DFT results

formula; space group; system; theory; remark; result; observed
cubic perovskite strontium metasilicate; -; -; WC; -; V/N 9.8 A^3/atom; SrSiO3 (C2/c): volume 14.87 Å³/atom (293 K, diffraction)
C8H6Se2; P21/c; -; PBEsol+D3(BJ); doubtful: it includes the strain energy of another functional's geometry; E_form 0.17 eV/atom; -
MgHg3Te4; R3m; -; DFT-LDA; -; calculated band gap 0.00 eV; -
Ti3Ni3PtSb4; No. 8; -; GW (G0W0 from r²SCAN); -; calculated band gap 0.78 eV; -
CuAl2; I4/mmm; -; r2SCAN meta-GGA; -; B0 111 GPa; CuAl2 (I4/mcm): bulk modulus 117 GPa (powder, equation of state fit)
ordered Sn0.625Ge0.375O; No. 99; (001) biaxial strain, ε = -0.75%; r²SCAN+rVV10; -; εzz (z normal to the (001) plane) 0.590 %; -
P2SeS2O2; No. 15; -; rev-vdW-DF2; -; V/N 19.6 A^3/atom; -
C6H3Cl2NO2; No. 11; under 4 GPa pressure; AM05; -; average electron effective mass 1.95 m0; -
SnGeSi7C3; No. 8; (001) biaxial strain, ε = -1.5%; PET-OMat-S (machine-learned potential); -; "energy difference ΔE with respect to the unstrained lattice 4.882 meV atom⁻¹; direction-averaged in-plane stress σip (positive for tension) -3.277 GPa"; -
changchengite (IrBiS); -; -3.6% [001] uniaxial strain; DFT (PBEsol); doubtful; hole effective mass mh* harmonically averaged over directions 0.398 m0; -
cubic tungsten monocarbide; -; -; DFT (PBEsol); -; calculated band gap 0.00 eV; band gap 0 eV (cubic, a metal, no gap)
SnO; Cmce; at 6 GPa; rev-vdW-DF2; -; average electron effective mass 0.22 m0; -
ordered Mg0.2Cd0.8O; No. 87; +1% [100] uniaxial strain; DFT (PBEsol); -; "DOS near EF (about ±0.2 eV) 0.129 states/eV per atom; energy difference ΔE with respect to the unstrained lattice 0.479 meV atom⁻¹; uniaxial stress (+ tensile, − compressive) 1.338 GPa"; -
TiMnO3-II; -; (0001) biaxial strain, ε = -1.6%; rigid-ion Morse (force field); -; "energy difference ΔE with respect to the unstrained lattice 6.566 meV atom⁻¹; direction-averaged in-plane stress σip (positive for tension) -6.179 GPa"; -
RaSnH6; No. 148; -; PET-MAD-S 1.6+D3(BJ) (machine-learned potential); -; E_form -0.02 eV/atom; -
Ta2CuCS2; P3m1; -; HSE06 hybrid DFT; without LO-TO splitting; highest phonon wavenumber at q = 0 (without LO–TO splitting) 671 cm^-1; -